Computed values

| Formula | Functional | ΔE_f [eV per atom] | experiment |
|---|---|---|---|
| beta-InSe | PBE+D3(BJ) | -0.48 | InSe (R3m): formation enthalpy = -118 kJ/mol (at 298 K) |